Computed values

PBEsol gives orthorhombic aluminum(III) oxide (Al2O3) [#62] a theoretical lowest direct bandgap of 3.571 eV. Measurements on Al2O3 (α, R-3c) find a band gap of 8.8 eV (300 K). GW (G0W0 from r²SCAN) predicts that a sheet of Ge2SeTe has a theoretical lowest direct bandgap of 1.094 eV. HSE06 predicts that orthorhombic Cs3VO2S2 [#44] has a theoretical lowest direct bandgap of 3.448 eV. MS2 predicts that 2H-zinc monosulfide has a theoretical lowest direct bandgap of 2.574 eV. Measurements on ZnS (P63mc) find a band gap of 3.91 eV (2H, 2 K, gap at Gamma). r²SCAN0 gives triclinic ordered CuInSeTe0.5S0.5 [#1] a theoretical lowest direct bandgap of 1.703 eV. PBEsol gives tetragonal cadmium metaborate (CdB2O4) [#87] (-1.2% uniaxial strain along [001]) a theoretical lowest direct bandgap of 3.657 eV. TPSS predicts that YCsO2 [P63/mmc] has a theoretical lowest direct bandgap of 1.641 eV. HSE06 gives tetragonal V4CrTe4 [#87] a theoretical lowest direct bandgap of 0.897 eV. vdW-DF gives Na5H4F [R-3m] a theoretical lowest direct bandgap of 4.649 eV. HSE06+D3 gives CS14 [R-3m] (at 0.5 GPa) a theoretical lowest direct bandgap of 3.674 eV. TASK predicts that monoclinic ordered Ca0.5Sr0.5O2 [#12] (at 12 GPa) has a theoretical lowest direct bandgap of 4.414 eV. HSE06 gives ilmenite-type zinc metasilicate (+1.2% uniaxial strain along [0001]) a theoretical lowest direct bandgap of 5.982 eV, a directional harmonic mean hole mass ⟨1/mh*⟩⁻¹ of 1.927 mₑ, an elastic strain energy of 1.064 meV atom⁻¹ and a stress along the uniaxial loading direction (positive for tension) of 3.430 GPa. HSE06 gives Li3BiO4 [I-43m] a theoretical lowest direct bandgap of 2.923 eV and a median optical transition energy of 9.309 eV. GW (G0W0 from HSE06) predicts that Na2GeI4 [I4/mmm] has a theoretical lowest direct bandgap of 1.553 eV. r²SCAN+D4 predicts that monoclinic C6H4ClNO [#4] (-1% biaxial strain in the (100) plane) has a theoretical lowest direct bandgap of 0.876 eV. HSE06 gives SnGeO4 [Cmmm] a theoretical lowest direct bandgap of 2.929 eV. GW (G0W0 from r²SCAN) predicts that CsRb3Cd4O2Se4 [P1] has a theoretical lowest direct bandgap of 2.544 eV. HSEsol predicts that tetragonal CsClF [#139] has a theoretical lowest direct bandgap of 4.865 eV. HSE06 predicts that rhombohedral Pb2Cd3Se3Te2 [#160] has a theoretical lowest direct bandgap of 1.782 eV. HSE06 gives Ge2As2Te5 [P-3m1] a theoretical lowest direct bandgap of 0.632 eV. r²SCAN+D3(BJ) predicts that seifertite (silicon(IV) oxide) [#60] has a theoretical lowest direct bandgap of 6.884 eV. In experiments on SiO2 (P42/mnm), the optical gap is 8.75 eV (single crystal, 290 K, optical absorption threshold). SG4 predicts that triclinic C7H3ClN2O2 [#2] (+0.8% uniaxial strain along [010]) has a theoretical lowest direct bandgap of 2.710 eV. BEEF-vdW predicts that monoclinic ordered Ag2CdSn0.5Ge0.5S4 [#6] has a theoretical lowest direct bandgap of 0.645 eV. PBEsol+D3 predicts that orthorhombic Ga4AlInN6 [#65] (+0.8% uniaxial strain along [001]) (remark: doubtful: the gap is so narrow that the bands may be crossed or inverted) has a theoretical lowest direct bandgap of 1.407 eV. mBJ predicts that rhombohedral GaAl4N2P3 [#160] has a theoretical lowest direct bandgap of 0.567 eV. r²SCAN+D4 predicts that cinnabar-type mercury monoxide has a theoretical lowest direct bandgap of 1.854 eV. r²SCANh gives tetragonal ZnY2SnN4 [#121] a theoretical lowest direct bandgap of 2.558 eV. HSEsol predicts that monoclinic ordered Mg0.2Cd0.8S0.6Te0.1Se0.3 [#6] (at 2 GPa) has a theoretical lowest direct bandgap of 1.637 eV. PBEsol gives tetragonal ordered Ge0.5Sn0.5Ti2C2 [#82] a theoretical lowest direct bandgap of 0.359 eV. rev-vdW-DF2 predicts that orthorhombic molybdenum(VI) fluoride (MoF6) [#62] (+0.75% uniaxial strain along [001]) has a theoretical lowest direct bandgap of 4.017 eV. N12-SX gives tetragonal Cs3Ag2I [#123] (-1.5% uniaxial strain along [100]) a theoretical lowest direct bandgap of 1.311 eV. HSE06+D3(BJ) predicts that monoclinic Sc2BiSbS6 [#8] (on the lattice of Sc2BiSbSe6) has a theoretical lowest direct bandgap of 2.001 eV and a directional harmonic mean hole mass ⟨1/mh*⟩⁻¹ of 0.776 mₑ.